PBE+D3 run on β-NaFeO2-type GaLiS₂ finished: unit-cell edge length a = 6.495 Å, cell length b = 7.771 Å, lattice parameter c = 6.203 Å [experimental value: a = 6.516, b = 7.864, c = 6.221 Å (powder X-ray diffraction, on the paper's own axes)]
rVV10 run on cyanospinel K₂CdC₄N₄ finished: aggregate shear modulus = 2.16 GPa, isotropic Young's modulus = 6.23 GPa, orientation-averaged Poisson's ratio = 0.444, elastic constant C11 = 22.8 GPa, elastic constant C12 = 16.5 GPa, elastic constant C13 = 16.5 GPa
revPBE+D3 run on FeCo₂Si in Fm-3m, #225 finished: formation energy per atom = -0.46 eV/atom [experimental value: formation enthalpy = -154 kJ/mol (powder, 298 K, high-temperature direct synthesis calorimetry)]
LC-ωPBE run on Cs2HgSe2 in Pbam, on the r2SCAN+rVV10 structure finished: calculated min. direct gap = 7.65 eV [experimental value: optical gap = 3.0 eV (at an unstated temperature, by diffuse reflectance, on a powder)]
HSE run on MgO in Fm-3m finished: calculated energy band gap = 6.56 eV [experimental value: band gap = 7.8 eV (rock-salt, approximate)]
HSEsol run on InZrPd₂ in Fm-3m, #225 finished: formation energy per atom = -0.88 eV/atom
r2SCAN+D4 run on orthorhombic AlGdO₃ finished: bulk modulus B0 = 207 GPa [experimental value: bulk modulus = 191 GPa (orthorhombic perovskite, single crystal, single-crystal XRD)]
HISS run on CdEr₂S₄ spinel, r²SCAN-relaxed geometry (remark: 4f levels left out) finished: calculated energy band gap = 2.60 eV [experimental value: optical gap = 1.8 eV (spinel, approximate, optical absorption)]
r²SCAN run on YCd₄O₁₀B₃ in Cm, #8 finished: unit-cell edge length a = 7.927 Å, cell length b = 15.732 Å, lattice parameter c = 3.489 Å, interaxial angle β = 99.97 degrees
DD-RSH-CAM with spin-orbit coupling run on antifluorite Mg₂Ge, r²SCAN-relaxed geometry finished: calculated energy band gap = 0.42 eV [experimental value: band gap = 0.54 eV (polycrystal)]
LAK run on EuKGeS₄ in P2₁, #4 finished: spin moment per Eu atom = 6.39 μ_B
HSE06+D3 run on MnGeO3 in Pbca (remark: D3 may have made this false) finished: spin moment per Mn atom = 4.19 μ_B [experimental value: ordered moment = 4.27 μB (orthorhombic, for Mn, 1.1 K, Mn II site)]